Computed values

potassium indium sulfide (KInS2) (C2/c, no. 15) was studied in r2SCAN, where its volume equals 28 Å³/atom. Measurements on it find a volume of 27.91 Å³/atom (diffraction). cubic SrF2 (Fm-3m) was studied in HSE06, where its calculated band gap equals 8.9 eV. Within HISS, Pb4B2O10S (P21/c, no. 14) (geometry optimized with r2SCAN) is found to have a calculated band gap of 4.7 eV. As measured, it has a band gap of 4.03 eV (monoclinic). SrGeO3 (Pm-3m, no. 221) was studied in PBE, where its bulk modulus equals 159 GPa. As measured, it has a bulk modulus of 194 GPa (powder X-ray diffraction in a diamond anvil cell). rutile MnF2 (P42/mnm, no. 136) was studied in HSEsol, where its static permittivity equals 7. ilmenite-type MgSiO3 was studied in HSE06+D3, where its elastic constant C33 equals 396 GPa, its elastic constant C44 equals 118 GPa and its elastic constant C66 equals 163 GPa. Experiment gives it a C33 of 382 GPa (ilmenite, single crystal), a C44 of 106 GPa (ilmenite, single crystal) and a C66 of 152 GPa (ilmenite, single crystal). Within revPBE+D3, Al2Mg3Si3O12 (Ia-3d, no. 230) is found to have a lattice constant a of 11.469 Å. Experiment gives it a = 11.459 Å (298 K, X-ray powder diffraction at 25 °C). Within HSE06, europium sulfide (Eu3S4) (I-43d, no. 220) is found to have a lattice constant a of 8.566 Å. As measured, it has a = 8.533 Å (Th3P4 type). Within r2SCANh, potassium silver vanadium sulfide (K2AgVS4) (Fddd, no. 70) is found to have a volume of 26 Å³/atom. Experiment gives it a volume of 26.18 Å³/atom (diffraction). α-MgH2 was studied in B3LYP, where its calculated band gap equals 5.6 eV. Within LDA, hcp Ru is found to have an elastic constant C33 of 744 GPa, an elastic constant C44 of 214 GPa and an elastic constant C66 of 221 GPa. Measurements on it find a C33 of 640.5 GPa, a C44 of 181 GPa (hcp, 300 K) and a C66 of 187.4 GPa (hexagonal, single crystal, 298 K). AlB2-type TaB2 (P6/mmm) was studied in B3LYP, where its lattice constant a equals 3.099 Å and its lattice constant c equals 3.348 Å. As measured, it has a = 3.078, c = 3.265 Å (AlB2 type). α-CoI2 (using the Hubbard-U-corrected r2SCAN-rVV10 structure) was studied in r2SCANh, where its calculated band gap equals 2.3 eV. K2CaC2O6 (R-3m, no. 166) was studied in LDA, Reuss's bound, as under hydrostatic pressure, where its bulk modulus equals 57 GPa. When it is measured, the bulk modulus is 48.8 GPa (single crystal, 298 K, single-crystal synchrotron XRD in helium to 6 GPa). Within PBE0, rhenium oxide (Re2O7) (P212121, no. 19) (remark: it relaxed far from the starting structure) is found to have a lattice constant a of 5.535 Å, a lattice constant b of 12.926 Å and a lattice constant c of 16.399 Å. Experimentally, it has a = 5.448, b = 12.508, c = 15.196 Å (diffraction, on the paper's own axes). Li2PbGeS4 (I-42m) (on the r2SCAN structure) was studied in CAM-B3LYP, where its calculated least direct gap equals 5.68 eV.